Calculated properties

LDA gives Cd<sub>3</sub>S<sub>4</sub>Se<sub>2</sub>Zn<sub>3</sub> (space group #12) (remark: doubtful: the gap is so narrow that the bands may be crossed or inverted) a computed smallest valence-to-conduction band gap at the same k-point of 0.228 eV. r2SCAN predicts that Cu<sub>2</sub>Rh<sub>7</sub>Sr<sub>3</sub> (space group #166) (at a pressure of 2.5 GPa) has a volumetric strain of -1.844 %. HSE12s predicts that SrLa2Te2F4 (space group I4/mmm) has a computed electronic band gap of 1.3 eV. PBEsol gives Ga<sub>2</sub>S<sub>2</sub>SeTeZn (space group #1) a median photon energy hν for optical transitions of 4.785 eV. r2SCAN gives Ca<sub>2</sub>Mg<sub>5</sub>Si<sub>3</sub> (space group #99) an E<sub>form</sub> of -0.3 eV/atom. LDA predicts that GeC (space group P63/mmc) (-2.4% uniaxial strain along [0001]) has an elastic strain energy of 1.780 meV atom⁻¹ and a uniaxial stress σ (positive in tension) of -0.853 GPa. HSE06 gives Al<sub>4</sub>BaO<sub>7</sub> (space group #15) (under uniaxial strain of +2.4% in the [001] direction) a maximum distance from Al to its first-shell neighbors of 1.820 Å and a mean lateral strain ε<sub>lat</sub> of -0.572 %. HSEsol gives AlAsRu<sub>3</sub>Y (space group #187) a computed electronic band gap of 0.0 eV. mBEEF predicts that CaSc2Pt3 (space group P4/mmm) (+3% uniaxial strain along [001]) has a computed electronic band gap of 0.0 eV. r2SCAN gives Nb3VS10 (space group Pm) a volume of 28 Å³/atom. LAK gives AgCu<sub>5</sub>Ru<sub>2</sub> (space group #156) (under uniaxial strain of -3% in the [0001] direction) a mean density of states in a window of roughly ±0.2 eV centred on E<sub>F</sub> of 0.759 states/eV per atom, an elastic strain energy of 8.629 meV atom⁻¹ and a uniaxial stress σ (positive in tension) of -6.050 GPa. LDA gives MgPdY (space group #194) (remark: doubtful: it includes the strain energy of another functional's geometry) an E<sub>form</sub> of -0.6 eV/atom. non-SCC DFTB+LJ (tight binding) predicts that 2H-MoS<sub>2</sub> (space group #194) (at a pressure of 2 GPa) (remark: doubtful: it includes the strain energy of another functional's geometry) has an enthalpy relative to the 1T phase of -326.6 meV atom⁻¹. r2SCAN predicts that scheelite CaO<sub>4</sub>W has a volume of 13 Å³/atom. Experimentally, CaO4W (I41/a) has a volume of 13.03 Å³/atom (diffraction). r2SCAN predicts that In<sub>3</sub>Ir<sub>2</sub>RuSc<sub>3</sub> (space group #189) has a ρ<sub>calc</sub> of 9.538 g/cc, a nearest-neighbor distance averaged over all atoms of 2.783 Å, a cell parameter a of 7.687 Å, a c lattice constant of 3.283 Å and a mean bond length between the In site and its 12 nearest neighbours of 3.014 Å. HSE06 gives MnSe<sub>5</sub>V (space group #11) (remark: doubtful: it includes the strain energy of another functional's geometry) an E<sub>form</sub> of -0.6 eV/atom.